Compound	Space group	Case	Theory	Remark	Result	expt.
CsNdCdTe3	Cmcm	-	r2SCAN meta-GGA	-	volume 39.9 Å^3/atom	volume = 38.20 Å³/atom (293 K, diffraction)
MgBeSi2P4	I-4	-	HSE06 hybrid DFT	-	calculated E_gap 1.97 eV	-
GaSi₂As	I-42d	-	r2SCAN+rVV10	-	volume 21.3 Å^3/atom	-
ZnAlSbTe	R3m	(11-20) surface	r2SCAN+rVV10	-	IP 5.24 eV	-
Sb3Te2	R-3m	-	r2SCAN meta-GGA	-	Ep,mid/Ep,max of the three principal plasma energies 1; solar absorptance of a flat surface 30 %; luminous transmittance in daylight (10 nm film) 9 %; localized surface plasmon resonance quality factor −ε1/ε2 at 633 nm 0.39; reflectance (633 nm) 73 %; ΔR between polarizations at 633 nm 5 points	-
Ga₃PtY	I4mm	-	the Boltzmann equation for a metal (r2SCAN, scaled by Ziman's formula, with PBEsol's spin-orbit correction)	-	phonon-limited resistivity at 77 K from the Ziman formula (r2SCAN, including any spin-orbit correction) 5.93 μΩ·cm	-
Sr₃IrC₃N₃	P6₃/m	-	r2SCAN's bands fitted to HSE06's (with spin-orbit coupling)	-	band-gap energy of the bands employed, from HSE06 with spin-orbit coupling (SOC) 1.58 eV	-
half-Heusler CoZrSb	F-43m	-	r2SCAN's bands fitted to HSE06's (with spin-orbit coupling)	-	band-gap energy of the bands employed, from HSE06 with spin-orbit coupling (SOC) 1.55 eV	-
Mg₂Si₅N₈	Cc	-	r2SCAN meta-GGA	-	lattice thermal conductivity κa at 300 K from r2SCAN BTE calculations 9.83 W/m-K; lattice thermal conductivity along the b axis at 300 K (BTE, r2SCAN) 6.82 W/m-K; lattice contribution to the c-axis thermal conductivity at 300 K from Boltzmann transport theory at the r2SCAN level 11.46 W/m-K; phonon MFP at 50% of cumulative κL at 300 K from the Boltzmann transport equation with r2SCAN 155.0 nm; directionally averaged lattice thermal conductivity κl at 300 K for a monoisotopic composition (Peierls–Boltzmann equation, r2SCAN) 9.15 W/m-K; four-phonon scattering rate of heat-carrying phonons normalized to their total rate at 300 K (Boltzmann equation, r2SCAN functional) 9.4 %	-
Cu₈Sc₃Li	R3m	-	r2SCAN meta-GGA	-	ρ(300 K) for 8 nm × 8 nm wire (r2SCAN, SOC-corrected where applicable) 39.2 μΩ·cm; τ_Drude(300 K) 11.1 fs; phonon-limited resistivity at 77 K from the Ziman formula (r2SCAN, including any spin-orbit correction) 4.18 μΩ·cm; r2SCAN plasma frequency 4.02 eV; phonon-limited TCR at 300 K (r2SCAN, including any SOC correction) 0.364 % per K; r2SCAN electrical resistivity anisotropy ratio (max/min, including any SOC correction) 1.07	-
SnCsSe₃	P-1	-	Boltzmann equation in r2SCAN+rVV10	-	r2SCAN BTE coherent share of κ_lat at 300 K 15.21 %; r2SCAN Boltzmann-transport lattice thermal conductivity anisotropy (highest/lowest direction) at 300 K 3.38; smallest principal value of the lattice thermal conductivity tensor at 300 K from the Boltzmann transport equation with r²SCAN 0.34 W/m-K; r2SCAN Boltzmann-equation mean phonon linewidth relative to frequency at 300 K 3.85 %; average lattice thermal conductivity at 300 K from the Boltzmann transport equation with r2SCAN 0.74 W/m-K	-
AlYTe₃	Ama2	-	DD-RSH-CAM with spin-orbit coupling	-	calculated DD-RSH-CAM minimum direct gap minus fundamental gap 0.02 eV	-
Ir₂RuTe₆	C2/m	-	r2SCAN meta-GGA	-	shear modulus 58 GPa; Young's modulus 146 GPa	-
ScBiSr₂O₆	P2₁/c	-	r2SCAN meta-GGA	-	volume 13.8 Å^3/atom	-
Ca₂PF	Pmmn	-	self-consistent phonons (a learned potential corrected by r2SCAN, on DFT's structure as the potential relaxed it when warm)	-	dynamical stabilization temperature (SCPH, r2SCAN-corrected potential) 0.0 K; degree of anharmonicity σ at 300 K from SCPH with a machine-learned potential corrected to r2SCAN, neglecting zero-point vibrations 0.24; static frequency of the softest cell-doubling mode at 300 K (SCPH, r2SCAN-corrected potential) 55 cm-1; lowest static optical phonon frequency at Γ (SCPH, r²SCAN-corrected potential, 300 K) 97 cm-1; SCPH static frequency of the lowest Γ-point optical mode (if polar) at 300 K with an r2SCAN-corrected MLIP 97 cm-1; SCPH lowest static phonon frequency of the superlattice at 300 K with an interatomic potential corrected to the r2SCAN level 55 cm-1	-
TiGeO₃	R-3	-	strained cells' levels (r2SCAN, without spin-orbit coupling)	-	DP constant for holes 1.8 eV	-
HgTeO4	C2/c	gap: HSE06	r2SCAN with the gap of HSE06, with independent particles	-	largest principal value of the long-wavelength refractive index n∞ 2.08; E0 (Wemple-DiDomenico model) 8.3 eV	-
Bi₄As₃S	Pm	-	Meep, on r2SCAN	-	photomask dense-line image contrast 94.4 %; mask-induced best-focus difference between two pitches 12.6 nm	-
Ca4Al6O12Te	I-43m	(100) surface	r2SCAN meta-GGA	-	surface energy 1.66 J m-2	-
Ti₆CN₂ (111) surface	P4₂/mnm	-	r2SCAN meta-GGA	-	surface energy 2.77 J m-2	-
Pt₃Ba₈P	R-3m	-	r2SCAN+rVV10, with independent particles	-	imaginary refractive index k of the film at 193 nm 1.07; n_film(193 nm) 1.00; thickness for OD 3 at 193 nm 104 nm	-
SnInPd₂Ba	P4/nmm	-	r2SCAN meta-GGA	-	mass per unit volume 7.87 g/cm³; energy relative to the most stable decomposition products 5 meV per atom; energy of cohesion 3.89 eV/atom; electronic density of states at the Fermi level N(EF) 0.64 per eV per atom	-
GaHg₂AgS₄	I-42m	-	r2SCAN with the gap of HSE06, with independent particles	-	largest principal value of the long-wavelength refractive index n∞ 2.65; E0 (Wemple-DiDomenico model) 3.9 eV	-
rhombohedral perovskite AlPrO₃	-	-	r2SCAN+rVV10	4f moments left out	net magnetic moment μ 0.00 μB/atom	-